First-principles data

We ran PET-OMat-S (machine-learned potential) on Ga4P3As (space group Pmm2) (remark: without LO-TO splitting) and found that its highest zone-center phonon frequency is 361 cm-1.
We ran r²SCAN+rVV10 on K2HgSnSe4 (space group I-42m) (ε_biax = -3% in the (001) plane) and found that its energy relative to the unstrained cell is 9.772 meV/atom and its mean in-plane stress, positive in tension is -1.917 GPa.
We ran PBEsol on ScPb2TaO6 (space group Amm2) and found that its volume is 13.6 Å³/atom.
We ran SevenNet-l3i5+D3(BJ) (machine-learned potential) on ordered NaAl0.5Ga0.5Te2 (space group I-42m) and found that its volume is 27.2 Å³/atom.
When ordered MgSiP0.5Sb1.5 (space group C2) is calculated with HSE06, the mean electron effective mass is 0.29 m_e.
We ran r2SCAN on ScPtCo4 (space group F-43m) (remark: without LO-TO splitting) and found that its highest zone-center phonon frequency is 310 cm-1.
When wurtzite AlP (space group P6_3mc) (ε_biax = -0.8% in the (0001) plane) is calculated with PBEsol (remark: without LO-TO splitting), the highest zone-center phonon frequency is 441 cm-1.
When LaH2I (space group P-3m1) is calculated with DD-r²SCANH, the calculated band gap is 3.67 eV.
We ran PBEsol on NaZnSb (space group P-6m2) and found that its volume is 26.8 Å³/atom. Measurements on NaZnSb (P4/nmm) find a volume of 24.61 Å³/atom (diffraction).
When Cs2KOBr (space group P4/mmm) is calculated with vdW-DF3-opt1, the calculated band gap is 0.33 eV.
When Sr2CaS3 (space group P-3m1) is calculated with HSE06, the calculated band gap is 3.42 eV.
We ran PBEsol on LiTlC (space group F-43m) (remark: without LO-TO splitting) and found that its highest zone-center phonon frequency is 328 cm-1.
We ran PBEsol on Sr2MgI6 (space group C2/m) (remark: doubtful: it includes the strain energy of another functional's geometry) and found that its formation energy is -1.66 eV/atom.
We ran LDA on PdAl2 (space group Fm-3m) and found that its volume is 16.6 Å³/atom.
When ordered Sn0.4Si0.6 (space group Cm) is calculated with r2SCAN, the lattice constant a is 13.71 Å, the lattice constant b is 4.146 Å, the lattice constant c is 10.18 Å, the density is 4.215 g/cm³, the mean distance to the nearest neighbour is 2.458 Å and the β of the conventional cell is 118.9 °.
We ran PET-OMat-S (machine-learned potential) on TaWNb2C4 (space group P3m1) and found that its elastic constant C44 is 94.10 GPa, its Poisson's ratio (Hill average) is 0.299, its longitudinal speed of sound in a polycrystal is 6.612 km/s, its transverse speed of sound in a polycrystal is 3.541 km/s and its elastic Debye temperature is 523.2 K.
We ran HSE06 on Cs2LiInF6 (space group P-3m1) (sheared by +2.25% between the [11-20] and [0001] axes) and found that its mean distance to the nearest neighbour is 2.284 Å, its shortest distance from Cs to its first shell of neighbours is 3.140 Å and its longest distance from Cs to its first shell of neighbours is 3.244 Å.
We ran TM on Pd2Cd5Au (space group Cmmm) and found that its density of states within about 0.4 eV of the Fermi level is 0.332 states/eV per atom.
When Zn3SSe2 (space group I-4m2) (ε_biax = +0.8% in the (001) plane) is calculated with PBEsol on HSE06 bands with spin–orbit coupling, the electron mobility at 300 K (mean over directions) is 594.0 cm²/(V s), the electron mobility at 300 K (in the strained plane, on average) is 595.8 cm²/(V s), the electron mobility at 300 K (normal to the strained plane) is 590.3 cm²/(V s), the hole mobility at 300 K (mean over directions) is 58.69 cm²/(V s), the hole mobility at 300 K (in the strained plane, on average) is 60.09 cm²/(V s) and the hole mobility at 300 K (normal to the strained plane) is 55.88 cm²/(V s).
When Cd2OSe (space group Pnma) is calculated with SevenNet-l3i5 (machine-learned potential), the formation energy is -0.72 eV/atom.
We ran PET-OMat-S (machine-learned potential) on SrPdAuGe2 (space group F222) and found that its volume is 21.2 Å³/atom.
When AgNO3 (space group R-3c) is calculated with HSE06, the calculated band gap is 3.65 eV.
When ordered Hg0.25Mg0.5Zn0.25Se0.25Te0.75 (space group Amm2) is calculated with PBEsol (remark: without LO-TO splitting), the highest zone-center phonon frequency is 281 cm-1.
When Ba2Ir2CoRhB4 (space group C222) is calculated with HSE06, the lowest optical phonon at the zone centre (negative if imaginary) is 75.44 cm⁻¹.
We ran r2SCAN on BaIrF6 (space group R-3m) (+1.5% biaxial strain parallel to (11-20), zero out-of-plane strain) (remark: doubtful: the cells may be in different spin or electronic states, so their differences needn't come from the stated change) and found that its largest spin moment on one atom is 0.597 μB, its energy relative to the unstrained cell is -12.84 meV/atom and its mean in-plane stress, positive in tension is 1.530 GPa.
We ran SevenNet-l3i5 (machine-learned potential) on AlB3P2As2 (space group P3m1) (remark: doubtful: it relaxed to a cell whose proportions differ from the given one's by over 8%) and found that its formation energy is -0.18 eV/atom.
When TlNaCu2Se2 (space group P-3m1) is calculated with r2SCAN, the volume is 21.8 Å³/atom.
We ran OFR2 on La2ScZrP4 (space group P2/m) and found that its calculated band gap is 0.00 eV.
When Rh2NiIn4 (space group I4/mmm) is calculated with HISS, the density of states within about 0.2 eV of the Fermi level is 0.317 states/eV per atom.
When Mg3Ru (space group P63/mmc) is calculated with WC, the formation energy is 0.05 eV/atom.
We ran r²SCAN-L on InAl4BiSb4 (space group Cm) and found that its mean electron effective mass is 0.06 m_e.
We ran optB88-vdW on BaCu (space group Cmcm) and found that its density of states within about 0.2 eV of the Fermi level is 0.749 states/eV per atom and its mean Fermi velocity is 4.132 10⁵ m/s.